Simulation summary

Within PBEsol, CsRb3Tl2Cl10 (Pmm2) is found to have an average volume per atom of 33.9 Å³/atom.
SrSO3 (P21/m) was studied in PBEsol, where its average volume per atom equals 13.9 Å³/atom.
orthorhombic tungsten ditelluride was studied in rVV10, where its average volume per atom equals 27.0 Å³/atom.
Within r²SCAN+D3(BJ), Hf₂TaSe₆ (No. 148) is found to have an average volume per atom of 23.9 Å³/atom.
Rb₆TeSe₅ (No. 157) was studied in SevenNet-0+D3(BJ) (machine-learned potential) (remark: doubtful: it relaxed to a cell whose proportions differ from the given one's by over 8%), where its average volume per atom equals 38.5 Å³/atom.
Within PET-OMat-S (machine-learned potential), HoTl3 (Pm-3m) is found to have an average volume per atom of 27.0 Å³/atom. In experiments on HoTl3 (Pm-3m), the volume is 25.40 Å³/atom (diffraction).
BaSrAu2AsP (C2221) was studied in PBEsol (remark: doubtful: it relaxed to a cell whose proportions differ from the given one's by over 8%), where its average volume per atom equals 24.7 Å³/atom.
BaAs₃ (No. 14) was studied in PBEsol, where its average volume per atom equals 27.7 Å³/atom.
Sr₄PbO₆ (No. 167) was studied in PBEsol, where its average volume per atom equals 15.8 Å³/atom.
Within PBEsol, CrB-type HfAl (Cmcm) is found to have an average volume per atom of 18.6 Å³/atom.
L12 PuPd₃ (No. 221) was studied in r2SCAN, where its average volume per atom equals 17.2 Å³/atom. In the lab, it shows a volume of 17.29 Å³/atom (diffraction).
Within PET-OMat-S (machine-learned potential), Cr4BC (Fdd2) is found to have an average volume per atom of 9.1 Å³/atom.
Within HSE06, Cs₂CaI₂Cl₂ (No. 139) is found to have an average volume per atom of 47.6 Å³/atom.
BiGaSe₃ (No. 11) was studied in HSE06, where its average volume per atom equals 31.4 Å³/atom.
V3C (Pnma) was studied in r²SCAN+rVV10, where its average volume per atom equals 10.8 Å³/atom.
Within PET-OMAD-S (machine-learned potential), Zr₂Nb₂C₃ (No. 12) is found to have an average volume per atom of 13.5 Å³/atom.
Si₂SO₃ (No. 5) was studied in r2SCAN, where its average volume per atom equals 16.6 Å³/atom.
FeZn₃ (No. 139) was studied in PBEsol, where its average volume per atom equals 12.5 Å³/atom.
Within WC, PoSe (No. 123) is found to have an average volume per atom of 29.8 Å³/atom.
Within MACE-MPA-0 (machine-learned potential), MgSc₂Fe (No. 123) is found to have an average volume per atom of 19.4 Å³/atom.
Ga₂Se₂Te (No. 109) was studied in PBEsol, where its average volume per atom equals 28.2 Å³/atom. In experiments on Ga2Se2Te (I41md), the volume is 28.26 Å³/atom (diffraction).
Within r²SCAN+rVV10, MoWIr₂Rh₆Ni₆ (No. 121) is found to have an average volume per atom of 12.8 Å³/atom.
Within PBEsol, Ta₃Te₄ (No. 176) is found to have an average volume per atom of 25.1 Å³/atom.
Within MS-PBEl, CaMgLa4Se2S4 (Pm) is found to have an average volume per atom of 25.1 Å³/atom.
Zn₂SeS (No. 160) was studied in HSE06, where its average volume per atom equals 21.5 Å³/atom.
Co4Ni3 (Immm) was studied in r2SCAN, where its average volume per atom equals 10.6 Å³/atom.
TlO₄Br (No. 62) was studied in PBEsol, where its average volume per atom equals 17.6 Å³/atom.
DyVO4 (I41/amd) was studied in PBEsol, where its average volume per atom equals 13.2 Å³/atom. Experiment gives it a volume of 13.34 Å³/atom (diffraction).
Within PBEsol, RhNbO₄ (No. 13) is found to have an average volume per atom of 10.8 Å³/atom.
Within PBEsol, Cs₃BAs₂ (No. 15) is found to have an average volume per atom of 37.6 Å³/atom.
Ti₂Se (No. 12) was studied in r2SCAN, where its average volume per atom equals 18.2 Å³/atom. Measurements on Ti2Se (Pnnm) find a volume of 16.46 Å³/atom (diffraction).
Within PBEsol, SrCaAu₂Zn₂ (No. 164) is found to have an average volume per atom of 22.6 Å³/atom.